Simulation summary

We ran r2SCAN on the (001) surface of Na2PtCuAl4Ge2 in I4/mmm and found that its electron work function is 2.2 eV.
We ran r2SCAN on rhombohedral Ba$_{4}$O$_{3}$(O$_{2}$) in R-3m and found that its calculated E$_{gap}$ is 2.8 eV.
We ran r2SCAN on Rh4HgZnTe2 in P4mm and found that its heat of formation is -0.2 eV atom⁻¹.
We ran r2SCAN on cubic trithorium tetraphosphide in I-43d and found that its volume per atom is 23 Å³ per atom. When it is measured, the volume is 22.72 Å³/atom (diffraction).
When tetragonal ordered Ba$_{0.75}$Sr$_{0.25}$TiO$_{3}$ in I4mm is calculated with G0W0 with spin-orbit coupling, the calculated E$_{gap}$ is 3.6 eV.
We ran r2SCAN on the (001) surface of Zr5O6S4 in I4/mmm and found that its surface energy per unit area is 0.5 J/m^2.
When hexagonal Sc$_{3}$Zr$_{2}$ZnSb$_{3}$ in P6$_{3}$/mcm is calculated with r2SCAN+rVV10, the volume per atom is 21 Å³ per atom.
When zinc monoxide is calculated with NEVPT2, the Co²⁺ ⁴A_2 → ⁴T_1(F) transition energy is 0.89 eV and the Co²⁺ ⁴T_1(P) band position is 2.46 eV.
We ran r2SCAN+rVV10 on monoclinic Cs$_{2}$PbC$_{14}$Bi$_{6}$ in Pm and found that its total magnetic moment per atom is 0.0 μB per atom.
When tetragonal MgPd$_{2}$Sb in I4/mmm is calculated with r2SCAN, the volume per atom is 17 Å³ per atom.
We ran r2SCAN+D4 on triclinic GaTa$_{52}$Se$_{27}$ in P1 and found that its bulk modulus K is 60 GPa.
We ran HSE06 on orthorhombic ordered GeSe$_{0.75}$S$_{0.25}$ in Pmn2$_{1}$ and found that its calculated lowest direct bandgap is 1.08 eV, its calculated SOC-corrected band gap is 1.01 eV, its mass per unit volume is 5.09 g/cm3 and its signed distance to the hull of all other phases (positive above) is 102 meV per atom. When GeSe0.75S0.25 (alloy, Pnma) is measured, the band gap is 1.27 eV (nanostructure, diffuse reflectance).
When orthorhombic NaCaSbO$_{4}$ in Pbcn is calculated with r2SCAN, the G is 37 GPa and the modulus of elasticity is 99 GPa.
When orthorhombic Ac$_{3}$Si$_{6}$N$_{11}$ in Pmmn is calculated with HSE06, the calculated E$_{gap}$ is 4.0 eV.
When a (100)-oriented surface of monoclinic Sr$_{3}$CuO$_{2}$(O$_{2}$)$_{2}$ in P2$_{1}$/c is calculated with r2SCAN+U+rVV10, the VBM depth below vacuum is 4.6 eV.
We ran r2SCAN on orthorhombic Nb$_{4}$CoGa in Cmmm and found that its total magnetic moment per atom is 0.0 μB per atom.